{"formula": "Sr2ZrHfO6", "sg": "P4/mcc", "xc": "DFT (LDA)", "remark": "doubtful: it includes the strain energy of another functional's geometry", "ΔE vs. I4/m order [meV/atom]": 0.414}
{"formula": "PbTiO2Se", "sg": "P4/mmm, #123", "xc": "DFT (LDA)", "remark": "without LO-TO splitting", "ω_max(Γ) [cm-1]": 371}
{"formula": "CoCu", "sg": "P63/mmc", "xc": "SevenNet-0 (machine-learned potential)", "cell volume per atom [Å³/atom]": 11.4}
{"formula": "Zr3Se2S4", "sg": "P-1, #2", "case": "biaxial ε_∥ = -0.5%, (001) plane", "xc": "PBE+D3(BJ)", "cell volume per atom [Å³/atom]": 22.4}
{"formula": "NiAs-type CrTe", "sg": "P63/mmc", "xc": "HSEsol", "calculated band gap [eV]": 0.00, "expt.": "band gap = 0 eV (B8_1 (NiAs type), metallic, no gap)"}
{"formula": "Mg4S2SeTe", "sg": "P3m1", "xc": "DFT-PBE", "crystal density [g/cm³]": 2.874, "mean nearest-neighbour (NN) spacing [angstrom]": 2.529, "lattice parameter a [angstrom]": 4.215, "c-axis length [angstrom]": 13.82, "mean distance d_avg of the 4 nearest atoms from the Mg site [angstrom]": 2.590}
{"formula": "ordered W0.875Mo0.125", "sg": "P-4m2, #115", "case": "+2% axial strain in the [110] direction", "xc": "DFT (r2SCAN)", "strain averaged over the two transverse directions [%]": -0.643}
{"formula": "CsCl-type iron monoaluminide", "xc": "DFT (r2SCAN)", "DOS within ~0.2 eV of E_F [states/eV per atom]": 1.016, "avg. Fermi velocity v_F [10⁵ m/s]": 3.238, "spin polarization P close to the Fermi level [%]": -82.39, "maximum spin magnetic moment on a single atom [μB]": 0.836, "expt.": "ordered moment = 0 μB (for Fe)"}
{"formula": "Rb2Fe3O4", "sg": "C2/c, #15", "xc": "PBE+U", "heat of formation [eV per atom]": -1.45}
{"formula": "ordered Ga0.5Al1.5S3", "sg": "R-3, #148", "xc": "SevenNet-l3i5 (machine-learned potential)", "remark": "without LO-TO splitting", "ω_max(Γ) [cm-1]": 418}
{"formula": "Sc2AlN3", "sg": "Immm", "case": "-0.5% biaxial strain in the (001) plane", "xc": "DFT (r2SCAN)", "average electron effective mass [m0]": 0.34}
{"formula": "silicon carbide", "sg": "P3m1, #156", "xc": "DFT-PBEsol", "cell volume per atom [Å³/atom]": 10.8, "expt.": "SiC (R3m): volume = 10.33 Å³/atom (diffraction)"}
{"formula": "Cd7SSe2Te4", "sg": "Cm, #8", "xc": "DFT-PBE", "average electron effective mass [m0]": 0.05}
{"formula": "KAg7Mn2O6", "sg": "C2/m, #12", "xc": "PBE+U", "cell volume per atom [Å³/atom]": 15.7}
{"formula": "VSnS3Se", "sg": "P3m1", "xc": "r²SCAN+rVV10", "DOS within ~0.2 eV of E_F [states/eV per atom]": 0.247, "spin polarization P close to the Fermi level [%]": 87.05, "maximum spin magnetic moment on a single atom [μB]": 1.336}
{"formula": "AuSbO2", "sg": "P3m1, #156", "xc": "DFT-PBEsol", "calculated band gap [eV]": 1.34}
{"formula": "NbMo2S3Se3", "sg": "P3m1", "xc": "PBE+rVV10L", "DOS within ~0.2 eV of E_F [states/eV per atom]": 0.288}
{"formula": "Sn5Pb7Si4", "sg": "P3m1, #156", "xc": "MACE-MPA-0 (machine-learned potential)", "heat of formation [eV per atom]": 0.29}
{"formula": "ScBi2TiO6", "sg": "R3, #146", "xc": "DFT-PBEsol", "crystal density [g/cm³]": 7.947, "mean nearest-neighbour (NN) spacing [angstrom]": 2.079, "lattice parameter a [angstrom]": 5.748, "c-axis length [angstrom]": 13.29, "mean distance d_avg of the 6 nearest atoms from the Ti site [angstrom]": 2.017}
{"formula": "Mn7FeNi8", "sg": "Fmmm, #69", "case": "+1% uniaxial deformation along [100], cell otherwise fixed", "xc": "PET-OMat-S (machine-learned potential)", "remark": "doubtful", "strain energy E_s [meV/atom]": 0.639, "tension-positive uniaxial stress [GPa]": 1.663}
{"formula": "thallium manganese fluoride", "sg": "Pm-3m, #221", "case": "+1.5% axial strain in the [001] direction", "xc": "TPSS", "remark": "doubtful", "m_h* (harmonic average over directions) [m0]": 3.100}
{"formula": "BiSbSeTe2", "sg": "R3m, #160", "xc": "DFT-PBE", "remark": "doubtful: it includes the strain energy of another functional's geometry", "heat of formation [eV per atom]": -0.23}
{"formula": "wurtzite indium(III) arsenide", "sg": "P63mc, #186", "xc": "WC", "remark": "doubtful", "G_H [GPa]": 23.10, "Young's modulus (Voigt–Reuss–Hill average) [GPa]": 60.83, "single-crystal elastic constant C11 [GPa]": 88.09, "single-crystal elastic constant C12 [GPa]": 46.03, "single-crystal elastic constant C13 [GPa]": 30.81, "single-crystal elastic constant C33 [GPa]": 106.9, "expt.": "InAs (F-43m): shear modulus = 29.5 GPa (isotropic average of measured elastic constants), Young's modulus = 74 GPa"}
{"formula": "Fe3TlO4", "sg": "I4/m, #87", "xc": "DFT (r2SCAN)", "maximum spin magnetic moment on a single atom [μB]": 3.630}